Simulation summary

When Hf1 Zn3 (No. 221) is calculated with SOGGA, the lowest q = 0 optical phonon frequency ν_opt (minus sign if imaginary) is 117.2 cm-1.
We ran DFT-PBEsol on Ge1 Rb2 Se1 Te1 (No. 11) and found that its lowest q = 0 optical phonon frequency ν_opt (minus sign if imaginary) is 28.91 cm-1.
When B1 Ba1 F2 Ga1 O3 (No. 176) (at the lattice parameters of BaAlBO3F2) is calculated with DFT-PBEsol, the calculated band gap is 5.32 eV.
When Be1 Mg2 Te5 Zn2 (No. 160) (-1.2% [1-100] uniaxial strain) is calculated with DFT-PBEsol, the strain energy is 0.685 meV/atom and the uniaxial normal stress (compression negative) is -0.635 GPa.
When Ga1 Nb1 O4 (No. 216) is calculated with MS2 (remark: doubtful: it includes the strain energy of another functional's geometry), the E_form is -2.21 eV per atom.
We ran LAK on Mg1 Ti5 (No. 187) (pressurized to 10 GPa) and found that its volume is 17.1 Å^3/atom.
We ran PET-OMAD-S+D3(BJ) (machine-learned potential) on Te1 Zr1 (No. 129) (ε_biax = +2.4% in the (001) plane) and found that its strain energy is 14.26 meV/atom and its mean in-plane stress σ_∥ (positive = tensile) is 3.645 GPa.
When Si2 Zr1 (No. 63) is calculated with DFT (r2SCAN), the volume is 16.8 Å^3/atom. Experimentally, it has a volume of 16.71 Å³/atom (diffraction).
We ran WC on ordered Sn0.5Ge0.5Se2 (No. 112) (remark: doubtful: the gap is so narrow that the bands may be inverted) and found that its hole effective mass (harmonic mean over directions) is 0.211 m_0.
When antifluorite K2O is calculated with PBE0, the calculated lowest direct band-gap energy E_dir is 4.352 eV.
We ran DFT-PBEsol on Ga1 Mg1 Ni2 (No. 123) and found that its lowest q = 0 optical phonon frequency ν_opt (minus sign if imaginary) is 155.4 cm-1.
We ran r²SCAN+D3(BJ) on CsMgSbBr6 (P312) (at 6 GPa) and found that its calculated band gap is 2.65 eV.
We ran PET-OMAD-S (machine-learned potential) on As1 Ru1 Se1 (No. 14) and found that its E_form is -0.46 eV per atom.
When Cs2AsNO6 (Pmm2) is calculated with DFT-PBEsol, the conduction-band effective mass is 0.83 m_0.
When O5 Ta2 (No. 12) (ε_biax = +1% in the (100) plane) is calculated with DFT-PBEsol, the static k value is 15.4. Experiment gives unstrained O5 Ta2 (amorphous) a static permittivity of 23.
We ran DFT-PBEsol on scheelite-type LuVO4 (No. 88) and found that its volume is 11.2 Å^3/atom. When LuVO4 (I41/amd) is measured, the volume is 12.80 Å³/atom (298 K, diffraction).